Calculated properties

When ordered Rb0.5K0.5BiS2 (space group C2) is calculated with hybrid DFT (HSE06), the theoretical E_gap is 2.25 eV. We ran hybrid DFT (HSE06) on PdAs2O6 (space group Pmna) and found that its theoretical E_gap is 3.72 eV. When Zn2MnAl3S8 (space group R-3m) is calculated with hybrid DFT (HSE06), the theoretical E_gap is 0.00 eV. When chalcopyrite MgSiP2 (space group I-42d) is calculated with hybrid DFT (HSE06), the theoretical E_gap is 2.00 eV. As measured, it has a band gap of 2.34 eV (chalcopyrite, UV-vis-NIR transmittance). We ran hybrid DFT (HSE06) on Sr2PuBr6 (space group C2/m) and found that its theoretical E_gap is 1.42 eV. When SrSn3Se4 (space group Pm) is calculated with r²SCAN+rVV10, the theoretical E_gap is 0.72 eV. We ran hybrid DFT (HSE06) on KBS2 (space group R-3c) and found that its theoretical E_gap is 3.76 eV. We ran DFT (r2SCAN) on Pd3SbAs (space group C2/m) and found that its theoretical E_gap is 0.00 eV. We ran hybrid DFT (HSE06) on La2YRh9 (space group R-3m) and found that its theoretical E_gap is 0.00 eV. When KBa2ReN4 (space group P21) is calculated with hybrid DFT (HSE06), the theoretical E_gap is 3.65 eV. We ran hybrid DFT (HSE06) on La3BiS2 (space group P-3m1) and found that its theoretical E_gap is 0.00 eV. We ran DFT (r2SCAN) on BaLa8Ir4 (space group C2/m) and found that its theoretical E_gap is 0.00 eV. We ran hybrid DFT (HSE06) on Cs2SnO2 (space group P212121) and found that its theoretical E_gap is 2.86 eV. When CaCrP2O7 (space group P21/c) is calculated with hybrid DFT (HSE06), the theoretical E_gap is 3.92 eV. We ran hybrid DFT (HSE06) on ordered SnTe0.5Se0.5 (space group R-3m) and found that its theoretical E_gap is 0.00 eV. When La5O4(SeO3)2Cl3 (space group C2/m) is calculated with hybrid DFT (HSE06), the theoretical E_gap is 5.31 eV. When RhPtAgSn (space group F-43m) is calculated with hybrid DFT (HSE06), the theoretical E_gap is 0.00 eV. We ran hybrid DFT (HSE06) on CrTeBr (space group P3m1) and found that its theoretical E_gap is 1.03 eV. We ran DFT (r2SCAN) on Mg17AgZn11 (space group Cm) and found that its theoretical E_gap is 0.00 eV. When Ag2HPO4 (space group P3112) is calculated with hybrid DFT (HSE06), the theoretical E_gap is 2.93 eV. We ran GW (G0W0@r²SCAN) on Bi2WO6 (space group Aea2) and found that its theoretical E_gap is 3.67 eV. When AgInTe2 (space group P-4m2) is calculated with GW (G0W0@HSE06), the theoretical E_gap is 0.95 eV. Experiment gives AgInTe2 (I-42d) a band gap of 1.0 eV (bulk). When Ba2TmInSe5 (space group Cmc21) is calculated with hybrid DFT (HSE06) (remark: 4f levels left out), the theoretical E_gap is 2.08 eV. We ran hybrid DFT (HSE06) on Pb2ScSbO6 (space group C2/c) and found that its theoretical E_gap is 3.88 eV. When PdPtAuIn (space group Pmmm) is calculated with hybrid DFT (HSE06), the theoretical E_gap is 0.00 eV. We ran hybrid DFT (HSE06) on SrAg2SnF8 (space group P2/m) and found that its theoretical E_gap is 3.28 eV. When LaCoO3 (space group C2/c) is calculated with hybrid DFT (HSE06), the theoretical E_gap is 3.64 eV. As measured, LaCoO3 (R-3c) has a band gap of 0.3 eV (at an unstated temperature, by optical conductivity). We ran hybrid DFT (HSE06) on Ba5ZrN4F2 (space group Amm2) and found that its theoretical E_gap is 1.81 eV. We ran hybrid DFT (HSE06) on LaPuN2 (space group R-3m) and found that its theoretical E_gap is 0.00 eV. When C10H15ClN4O4 (space group P21) is calculated with r²SCAN+rVV10, the theoretical E_gap is 2.32 eV. We ran hybrid DFT (HSE06) on ZrI4 (space group C2/c) and found that its theoretical E_gap is 2.56 eV. When BaN (space group Cmmm) is calculated with hybrid DFT (HSE06), the theoretical E_gap is 0.00 eV.